{"formula": "monoclinic Ag2 Cu1 In3 Sn2", "sg": "Pm", "xc": "SevenNet-0 (machine-learned potential)", "remark": "doubtful: it relaxed to a cell whose proportions differ from the given one's by over 8%", "formation energy [eV per atom]": 0.02}
{"formula": "orthorhombic Fe1 Li3 N2", "sg": "Ibam", "xc": "GGA-PBE", "a-axis length [Å]": 4.798, "length of lattice vector b [Å]": 9.508, "cell length c [Å]": 4.657, "theoretical density [g/cm³]": 3.273, "average distance from each atom to its closest neighbor [Å]": 1.995, "shortest N–X distance (X in the first shell) [Å]": 1.911, "expt.": "a = 4.872, b = 9.677, c = 4.792 Å (powder, X-ray diffraction, on the paper's own axes)"}